First-principles data

r²SCAN+rVV10 gives Au3In20TiSe32 [Fmm2] a V/N of 28.4 Å^3/atom.
DFT (r2SCAN) predicts that Cu16RuMo7O32 [P1] has a V/N of 12.9 Å^3/atom.
r²SCAN+rVV10 predicts that Y3GaO6 [R-3] has a V/N of 13.3 Å^3/atom.
hybrid DFT (HSE06) predicts that MgZnTi2O6 [R3] has a V/N of 10.2 Å^3/atom.
DFT (r2SCAN) predicts that Ti5MnCo6 [Immm] has a V/N of 13.1 Å^3/atom.
DFT (r2SCAN) predicts that VFe2B4 [Immm] has a V/N of 8.0 Å^3/atom.
DFT (r2SCAN) predicts that ReAl15C8 [P3m1] has a V/N of 13.1 Å^3/atom.
DFT (r2SCAN) predicts that YFe4Si2 [Pnnm] has a V/N of 14.2 Å^3/atom.
DFT (r2SCAN) gives Hf2ZnAl5 [Pbam] a V/N of 16.5 Å^3/atom.
DFT (r2SCAN) predicts that CaCu2Al [R-3m] has a V/N of 16.9 Å^3/atom.
DFT (r2SCAN) gives CaMg2Cu2 [Cmmm] a V/N of 20.1 Å^3/atom.
HSEsol predicts that Ba2SrTeO6 [R-3] has a V/N of 15.4 Å^3/atom.
DFT (r2SCAN) predicts that Sr4CaO5 [R-3m] has a V/N of 16.5 Å^3/atom.
r²SCAN+rVV10 gives Suzuki-type Li6MgBr8 [Fm-3m] a V/N of 21.5 Å^3/atom.
DFT (r2SCAN) predicts that MnSi15N32 [R-3] has a V/N of 7.4 Å^3/atom.
r²SCAN+rVV10 gives InSb2Se3 [C2/m] a V/N of 28.5 Å^3/atom.
DFT (r2SCAN) gives stannite Cu2CdGeSe4 [I-42m] a V/N of 23.1 Å^3/atom.
DFT (r2SCAN) gives NiBe7Sn8As16 [I-4] a V/N of 22.4 Å^3/atom.
r²SCAN+rVV10 predicts that Cu2HgSnTe4 [I-4] has a V/N of 29.7 Å^3/atom.
r²SCAN+rVV10 predicts that LaGaTe2 [Pmc21] has a V/N of 30.5 Å^3/atom.
DFT (r2SCAN) gives V6AlSn [Pm-3] a V/N of 15.1 Å^3/atom.
DFT (r2SCAN) predicts that Zn2As2O7 [C2/m] has a V/N of 11.9 Å^3/atom. Experimentally, Zn2As2O7 (C2/c) has a volume of 12.13 Å³/atom (240 K, diffraction).
DFT (r2SCAN) predicts that Mo24AgSi7 [Im-3] has a V/N of 14.7 Å^3/atom.
DFT (r2SCAN) predicts that UCoNi [Imma] has a V/N of 14.1 Å^3/atom.